tetragonal Al2Se2Te [I41md, #109], 2 GPa | DD-r2SCANH | calculated Eg^dir 3.777 eV
MgZn5Se4Te2 [P31m] | B3PW91 | calculated Eg^dir 2.623 eV
trigonal Ba3Zr2PbO9 (barium zirconium lead oxide) [P-3m1, #164], ε_biax = -2.25% in the (0001) plane | HSE06 | calculated Eg^dir 4.993 eV
layered antiperovskite Li7O2Br3 [I4/mmm] | DD-RSH-CAM | calculated Eg^dir 7.889 eV
vacancy-ordered double perovskite Rb2SnCl6, -2% uniaxial deformation along [001] | PBEsol | calculated Eg^dir 2.396 eV [experiment: unstrained Rb2SnCl6 (Fm-3m): optical gap = 4.42 eV (powder, diffuse reflectance)]
Mg3Hf2TiIr3Al3 [Imm2], +1.5% biaxial strain in the (001) plane | HSE06 | calculated Eg^dir 1.746 eV
monoclinic SrC2 (strontium carbide) [C2/m, #12], at the lattice parameters of CaC2 | HSE06 | calculated Eg^dir 3.385 eV
trigonal Sc5YO9 (scandium yttrium oxide) [P31m, #157] | r2SCAN0 | calculated Eg^dir 6.356 eV
rhombohedral PbCd5S6 (lead cadmium sulfide) [R3, #146], at the lattice parameters of PbCd5Se6 | HSE06 | calculated Eg^dir 2.280 eV
bismuthinite (Bi2S3) [Pnma, #62], -0.8% uniaxial deformation along [001] | DD-RSH-CAM+SOC | calculated Eg^dir 1.450 eV [experiment: Bi2S3 (Pnma): smallest direct gap = 1.7 eV (electrodeposited film)]
orthorhombic AcLuS3 (actinium lutetium sulfide) [Cmcm, #63], at the lattice parameters of AcLuSe3 | HISS | calculated Eg^dir 2.919 eV
monoclinic HgSc2Se2Te2 [C2, #5], at the lattice parameters of HgGa2Se2Te2 | HSE06 | calculated Eg^dir 2.142 eV
monoclinic ScAg3As2O8 [C2/m, #12], +3% uniaxial deformation along [010] | r2SCAN+D3(BJ)-ATM+SOC | calculated Eg^dir 1.629 eV
trigonal BeZn2Se2Te [P3m1, #156] | MN12-SX | calculated Eg^dir 2.283 eV
tetragonal In3PAs2 [I-4m2, #119] | PBE0 | calculated Eg^dir 1.229 eV [experiment: In3PAs2 (alloy, F-43m): band gap = 0.7 eV (0 K, transmission edge and photoluminescence)]
rhombohedral Na4BaBi2 intermetallic [R-3m, #166] | SG4 (remark: doubtful: the gap is so narrow that the bands may be crossed or inverted) | calculated Eg^dir 0.095 eV
monoclinic LuScN2 (lutetium scandium nitride) [C2/m, #12] | HSE06 | calculated Eg^dir 1.427 eV
trigonal MgTlBiCl6 (magnesium thallium bismuth chloride) [P312, #149], ε_biax = +1.2% in the (11-20) plane | HSE06 | calculated Eg^dir 4.605 eV | E_strain 0.604 meV per atom | average in-plane stress (tensile positive) 0.246 GPa
Ba6HfO8 [Fm-3m] | LDA | calculated Eg^dir 2.399 eV
YAuSe2 [R-3m] | HSE06 | calculated Eg^dir 3.217 eV
ZrS2 [R-3m], +1% biaxial strain in the (0001) plane | HSE06+D3(BJ) | calculated Eg^dir 2.111 eV | E_strain 2.286 meV per atom | average in-plane stress (tensile positive) 1.678 GPa
hexagonal Sc5C3N [P63mc, #186], +4.5% [0001]/[1-100] shear strain | HSE06 | calculated Eg^dir 0.646 eV | E_strain 5.490 meV per atom | tangential stress 2.422 GPa
hexagonal RbY2InS4 (rubidium yttrium indium sulfide) [P-6m2, #187] | DD-r2SCANH | calculated Eg^dir 3.570 eV
Pb3CdSe4 [C2/m], -1.5% biaxial strain in the (010) plane | HSE06 | calculated Eg^dir 1.347 eV
rhombohedral Tl2CdPbBr6 (thallium cadmium lead bromide) [R3, #146], at the lattice parameters of Tl2SrPbBr6 | HSE06 | calculated Eg^dir 3.392 eV
cubic BaZrO3 [Pm-3m], +2% uniaxial strain along [001] | QSGW | calculated Eg^dir 5.920 eV [experiment: unstrained BaZrO3 (cubic perovskite, Pm-3m): smallest direct gap = 5.3 eV (Γ-Γ)]
bct Si [I4/mmm, #139] | r2SCAN0 | calculated Eg^dir 1.748 eV [experiment: Si (Fd-3m): smallest direct gap = 3.4 eV (298 K, at Γ)]
MgLa2SiO6 [R-3] | r2SCAN | calculated Eg^dir 4.640 eV
cubic RbMgCl3 (rubidium magnesium chloride) [Pm-3m, #221], ε_biax = -1% in the (110) plane | DD-r2SCANH | calculated Eg^dir 8.322 eV
InSbSe3 [Cmc21], +3% uniaxial strain along [100], other dimensions held | mTASK | calculated Eg^dir 1.315 eV [experiment: unstrained InSbSe3 (Pnma): band gap = 0.92 eV (optical measurement)]
rhombohedral Sb2Se2Te [R-3m, #166], 3 GPa | r2SCAN+D4 | calculated Eg^dir 0.344 eV
tetragonal BaAl2Se4 (barium aluminum selenide) [I4/m, #87] | HSE06 | calculated Eg^dir 3.785 eV